Computed values

We ran r²SCAN on tetragonal NiCu [P4/nmm] and found that its DOS within ~0.2 eV of EF is 0.773 states/eV per atom, its average electron speed at the Fermi level is 3.462 10⁵ m/s, its spin polarisation in the vicinity of the Fermi level is -62.42 % and its maximum local spin moment is 0.681 μB. We ran GGA-PBEsol on orthorhombic MgZnGeO₄ [Imma] (uniaxially strained by -1% along [100]) and found that its longest O–neighbour distance in the first coordination sphere is 2.163 angstrom and its average strain perpendicular to the loading direction is 0.279 %. We ran optB88-vdW on monoclinic ZnSiSe₃ [Cm] and found that its hole conductivity effective mass (directional harmonic mean) is 0.537 m0. When orthorhombic NbSiO₄ [Cmmm] is calculated with PW91, the DOS within ~0.2 eV of EF is 0.209 states/eV per atom. When cubic CuRuMoNi [F4̄3m] is calculated with GGA-PBE, the DOS within ~0.2 eV of EF is 1.109 states/eV per atom and the average electron speed at the Fermi level is 2.198 10⁵ m/s. When trigonal ordered Hf₀.₅Zr₀.₅Cl₃ [P312] is calculated with DFT-LDA, the formation energy is -2.20 eV per atom. When rock-salt VN [Fm-3m] is calculated with GGA-PBE, the c44 is 124.5 GPa, the polycrystalline Poisson's ratio ν (Hill average) is 0.285, the longitudinal acoustic velocity (polycrystalline average) is 9.258 km s⁻¹, the aggregate shear-wave velocity VS is 5.074 km s⁻¹ and the Debye temperature from elastic wave velocities is 818.1 K. In experiments on it, the Debye temperature is 420 K (calorimetric). In experiments on VN (Fm-3m), the C44 is 133 GPa (film, line-focus acoustic microscopy) and the Poisson's ratio is 0.256 (film, VRH average of measured elastic constants). When cubic Ni₃Al (trinickel aluminide) [Fm3̄m] (external pressure of 12 GPa) is calculated with EAM (force field) (remark: without LO-TO splitting), the highest-frequency Γ mode without LO–TO splitting is 382 cm-1. When monoclinic AlNbO₄ (aluminium niobate) [P2₁/c] (external pressure of 3 GPa) is calculated with r²SCAN (remark: doubtful), the electron band mass is 1.13 m0. We ran GGA-PBEsol on cubic LiBaLaTeO₆ [F4̄3m] and found that its electron band mass is 1.03 m0. When rhombohedral PbSiAs₂ [R3m] is calculated with DFT-LDA, the DOS within ~0.2 eV of EF is 0.171 states/eV per atom and the average electron speed at the Fermi level is 3.964 10⁵ m/s. When orthorhombic Zn₃S₂Se [Imm2] is calculated with HSEsol, the calculated energy band gap is 2.86 eV. When monoclinic InTaS₂Se₂ [Pm] (ε_biax = +0.5% in the (100) plane) is calculated with PBE+D3(BJ), the frequency of the lowest Γ-point optical mode (negative values denote imaginary frequencies) is -94.22 cm-1. We ran GGA-PBEsol on monoclinic VTi₃Si₄ [Pm] (with the lattice vectors of HfTi₃Si₄) and found that its calculated energy band gap is 0.00 eV. When cubic AlSb (aluminum antimonide) [F4̄3m] (ε_biax = +3% in the (001) plane) is calculated with SevenNet-0 (machine-learned potential), the volume is 30.9 Å^3/atom. Experiment gives unstrained AlSb (F-43m) a volume of 28.86 Å³/atom (diffraction). When orthorhombic ordered Ga₀.₅Al₀.₅As [C222] (ε_biax = +1.5% in the (010) plane) is calculated with GGA-PBE, the volume is 24.2 Å^3/atom. We ran r²SCAN on trigonal ordered Mg₀.₅Zn₀.₅O [P3m1] and found that its calculated energy band gap is 2.21 eV. Experimentally, Mg0.5Zn0.5O (alloy) has a band gap of 4.5 eV (film, metastable solid solution). We ran r²SCAN on trigonal InAsO₄ (indium(III) arsenate) [P3₁21] (remark: doubtful) and found that its hole conductivity effective mass (directional harmonic mean) is 5.980 m0. We ran GGA-PBEsol on MnFePtNi [Pmmm] (remark: doubtful: it includes the strain energy of another functional's geometry) and found that its formation energy is -0.08 eV per atom. When rhombohedral CdZnAsBr [R3m] is calculated with PBEsol+D3(BJ), the volume is 26.9 Å^3/atom. When hexagonal WReS₂Se₂ [P6̄m2] is calculated with optB88-vdW, the total DOS at the Fermi energy is 0.491 states/eV per atom and the maximum local spin moment is 0.000 μB. When hexagonal CaCu₅ [P6/mmm] (ε_biax = +1.5% in the (0001) plane) is calculated with r²SCAN, the DOS within ~0.2 eV of EF is 0.388 states/eV per atom and the average in-plane normal stress (+ tensile, − compressive) is 1.875 GPa. We ran GGA-PBEsol on K2ClI [R-3m] (remark: without LO-TO splitting) and found that its highest-frequency Γ mode without LO–TO splitting is 145 cm-1. We ran r²SCAN on cubic CaWO₃ [Pm3̄m] and found that its volume is 12.3 Å^3/atom.